Simulation summary

Within GGA-PBE, InPdAu2 (Pmmm) is found to have a lowest q = 0 optical phonon frequency ν_opt (minus sign if imaginary) of 77.91 cm^-1.

GeSi9 (R3m) was studied in GGA-PBE, where its formation energy per atom equals 0.01 eV atom⁻¹.

MnMgKF6 (Imma) was studied in r2SCAN meta-GGA, where its largest local magnetic moment (spin contribution) equals 3.720 μ_B.

GaInCu2O4 (P-3m1) was studied in GGA-PBEsol, where its elastic stiffness constant C33 equals 414.2 GPa, its elastic stiffness constant C44 equals 22.61 GPa, its VRH Poisson's ratio equals 0.364, its vL (polycrystal) equals 5.674 km/s, its speed of sound (shear waves, polycrystal) equals 2.624 km/s and its θD from the mean sound velocity equals 381.2 K.

Within r2SCAN meta-GGA, Sb (P63/mmc) is found to have a D_calc of 6.790 g/cm^3, a ⟨dNN⟩ of 3.124 angstrom, a cell parameter a of 4.124 angstrom, a c lattice constant of 4.043 angstrom and a shortest interatomic distance involving Sb of 3.124 angstrom. Experiment gives Sb (P63/mmc) a = 3.33, c = 5.23 Å (diffraction). Experiment gives Sb (R-3m) a density of 6691 kg/m³ (293 K).

Within GGA-PBE, Al2InSb3 (P3m1) is found to have a calculated Eg (direct) of 0.697 eV.

Al2GaIn2P5 (Cm) ((100) biaxial strain, ε∥ = +2.25%, ε⊥ = 0) was studied in GGA-PBEsol, where its hole conductivity effective mass (directional harmonic mean) equals 0.230 mₑ, its strain-induced change in total energy equals 12.28 meV atom⁻¹ and its average in-plane stress (tensile positive) equals 3.811 GPa.

Within HSE06@PBE, In2ZnTe4 (I-4) (ε_biax = +0.5% in the (001) plane) is found to have a calculated Eg (direct) of 1.658 eV. In the lab, unstrained In2ZnTe4 (I-4) shows a smallest direct gap of 1.87 eV (reflectivity).